crystal & space group & case & observed & theory & result \\
\hline
LiPbCl3 & R3c & - & - & r²SCAN+rVV10 & average volume per atom 24 Å³/atom \\
KNi2P2 (001) surface & I4/mmm & different surface termination, without spin polarization & - & DFT-PBE & surface energy per unit area 0.5 J/m² \\
H|Ge2|CH3 at −2.5% strain with 12×10¹² holes per cm² & - & - & - & Quantum ESPRESSO (PBE, charged gate) & gate bias -0.554 V; capacitive equivalent thickness 1.71 nm \\
bismuth chloride & Pnma & - & - & hybrid DFT (HSE06) & calculated E_gap 4.3 eV \\
C: diamond with 1 B and 1 S added, and 4 C removed, structure 2dc042 & - & - & - & DFT (r2SCAN) & E − E_start -0.94 eV \\
MgMoO4·H2O & C2/c & - & MgMoH2O5 (P-1): volume = 11.79 Å³/atom (diffraction) & DFT (r2SCAN) & average volume per atom 12 Å³/atom \\
CdBeSiSe4 & I-4 & - & - & r²SCAN+rVV10 & average volume per atom 23 Å³/atom \\
BaY4In5 & P4/mmm & - & - & DFT-PBE & crystal density 6.15 g/cc; energy relative to the most stable decomposition products 12 meV per atom; cohesive energy Ec 3.50 eV atom⁻¹; electronic DOS g(EF) 0.64 per eV per atom \\
Mg2SiS4 & Fd-3m & - & - & r²SCAN+rVV10 & enthalpy of formation -1.2 eV atom⁻¹ \\
2:1 mixed CH3/CCH monolayer on +1.2% strained Ge(111) & - & - & - & our DFT code (LDA) & E_grafting 0.229 eV per site; IE 3.65 eV \\
BaTh3Au2 & P4/mmm & - & - & PET-MAD, harmonic (on a structure that the potential relaxed and DFT didn't) & MLIP-predicted lowest ω_opt(Γ) (< 0 if imaginary) 38 1/cm; ω_max(Γ) (MLIP, no LO-TO splitting) 109 1/cm; lowest phonon frequency at cell-doubling wavevectors from a machine-learning potential (negative if imaginary) -16 1/cm; frequency of the most unstable phonon mode with a machine-learned interatomic potential (negative, or 0 if all modes are stable) -16 1/cm; MLIP maximum phonon frequency 109 1/cm \\
Sr2Pd6Sb & C2/m & (100) surface & - & DFT (r2SCAN) & surface energy per unit area 1.0 J/m² \\